fluorite-type PtAl2 (Fm-3m) was studied in LDA, where its formation enthalpy equals -0.89 eV/atom. Experimentally, it has a formation enthalpy of -252 kJ/mol (quoted from the de Boer and Pretorius compilations).
Within PET-OMat-S (machine-learned potential), MgLaY (No. 107) is found to have a G_Hill of 18.89 GPa, a Hill-averaged Young's modulus of 47.47 GPa, a maximum zone-centre phonon frequency ω_max of the modelled cell of 205.8 1/cm, an excess enthalpy over a mechanical mixture of P4/mmm MgLa2 and P4/mmm MgY2 of 5.143 meV per atom, a Voigt-Reuss-Hill Poisson ratio ν_VRH of 0.257 and a longitudinal sound velocity v_l (polycrystalline) of 3.591 km s⁻¹.
Within r2SCAN, In5N2As3 (No. 160) (at p = 3 GPa) is found to have a lattice parameter a of 3.934 Å, a length of lattice vector c of 49.25 Å, a crystal density of 6.241 g/cm3, a mean distance to the closest neighbouring atom of 2.356 Å and an average distance from the In site to the atoms in its nearest-neighbour shell of 2.422 Å.
Within PBEsol, TiPdNi2Ge2 (No. 99) is found to have a density of electronic states g(E) within roughly 0.2 eV on either side of the Fermi level of 1.066 states/eV per atom, a G_Hill of 41.41 GPa, a Hill-averaged Young's modulus of 114.9 GPa, a c11 of 196.1 GPa, a c12 of 144.4 GPa and a c13 of 149.2 GPa.
Y4Cu4O4SSe3 (No. 99) was studied in PBEsol, where its min. optical phonon freq. at Γ (imag. as negative) equals 56.50 1/cm, its average high-frequency dielectric constant equals 7.957, its average κ_L at 300 K equals 2.091 W/(m·K), its in-plane (⊥ c) lattice thermal conductivity at 300 K equals 2.736 W/(m·K), its lattice thermal conductivity (κ_xx + κ_yy + κ_zz)/3 at 300 K with one isotope per element equals 2.098 W/(m·K) and its n_∞ (orientational average) equals 2.821.
SrPbSO6 (No. 149) was studied in vdW-DF2, where its mean atomic volume equals 14.5 Å3/atom.
Within DD-r²SCANH, LuH2Cl (R-3m) (on the lattice of LuH2Br) is found to have a calculated electronic band gap of 3.44 eV.
Within LDA, Mn2OsSn (No. 216) (fixed Mn2FeSn cell) is found to have a density of electronic states g(E) within roughly 0.2 eV on either side of the Fermi level of 0.421 states/eV per atom, an average Fermi velocity of 2.796 10⁵ m/s, a spin polarization P close to the Fermi level of 56.73 % and a largest single-site spin moment (m_max) of 2.364 μB.
TiV2Mn (No. 71) was studied in r²SCAN+rVV10, where its calculated electronic band gap equals 0.00 eV.
PbSn2ZnSe4 (Cm) was studied in MACE-MPA-0 (machine-learned potential), where its formation enthalpy equals -0.49 eV/atom.
LaPbSbO6 (No. 149) was studied in r2SCAN (remark: without LO-TO splitting), where its highest phonon wavenumber at q = 0 (without LO–TO splitting) equals 658 1/cm.
CaAg2Te2 (No. 164) was studied in r2SCAN, where its mean atomic volume equals 27.6 Å3/atom.
Within r2SCAN, palmierite-type Ba3Nb2O8 (under biaxial strain of -1.6% in the (0001) plane) is found to have a strain along the (0001) plane normal of 1.106 %.
Within HSE06, AgAl3As2Te2 (P-4m2) is found to have a calculated electronic band gap of 1.60 eV.
Within PBEsol, Ti4SiC2As (P-6m2) is found to have a min. optical phonon freq. at Γ (imag. as negative) of 128.7 1/cm, a 300 K lattice-scattering resistivity in the basal plane of 28.08 uOhm cm, a phonon-limited resistivity along the c axis at 300 K of 51.63 uOhm cm, an electron-phonon coupling constant λ of 0.384 and a conduction-electron mean free path at 300 K of 6.214 nm.
Ca2Pt3Si (No. 166) was studied in PBEsol, where its density of electronic states g(E) within roughly 0.2 eV on either side of the Fermi level equals 0.465 states/eV per atom, its G_Hill equals 58.57 GPa, its Hill-averaged Young's modulus equals 153.9 GPa, its c11 equals 250.0 GPa, its c12 equals 81.63 GPa and its c13 equals 85.55 GPa.